Calculated properties

## cubic lead titanate (Pm-3m, No. 221)
PBEsol results
volume: 12.0 Å³/atom
expt.: PbTiO3 (P4mm): volume = 12.63 Å³/atom (diffraction)

## ruthenium tetraboride (RuB4) (Pnnm, No. 58), uniaxial [100] strain of +2.4%
PET-OMAD-S (machine-learned potential) results
volume: 8.2 Å³/atom

## MnAg (Pm-3m, No. 221)
PBE results
remark: not the ground state
volume: 16.7 Å³/atom

## face-centered cubic aluminum
EAM (force field) results
volume: 16.6 Å³/atom
expt.: volume = 16.60 Å³/atom (diffraction)

## Co4GaGe3 (Pmc21), at 4.5 GPa
PBE results
volume: 12.9 Å³/atom

## copper(II) bromide (CuBr2) (C2/m, No. 12), +0.8% biaxial strain parallel to (001)
r²SCAN+D3(BJ) results
volume: 24.8 Å³/atom
expt.: unstrained CuBr2 (C2/m): volume = 25.58 Å³/atom (293 K, diffraction)

## Sc2AlIn3N6 (P1, No. 1), -1.5% biaxial strain parallel to (010)
CHGNet 0.3.0 (machine-learned potential) results
volume: 14.5 Å³/atom

## AlYO3 (P3m1, No. 156)
SevenNet-l3i5 (machine-learned potential) results
volume: 12.6 Å³/atom
expt.: AlYO3 (P63/mmc): volume = 12.34 Å³/atom (diffraction)

## ordered Si0.5Ge0.5 (Pmma, No. 51), uniaxial [001] strain of +2.4%
PET-MAD-S 1.6 (machine-learned potential) results
volume: 21.6 Å³/atom

## NiCu2 (Fm-3m)
r²SCAN+rVV10 results
volume: 13.0 Å³/atom

## Pb3SnS4 (P4/mmm, No. 123), +2.4% biaxial strain parallel to (110)
PET-OMat-S (machine-learned potential) results
volume: 27.7 Å³/atom

## MnFe2Ni9 (P4/mmm, No. 123), +1.6% biaxial strain parallel to (001)
MEAM (force field) results
volume: 11.4 Å³/atom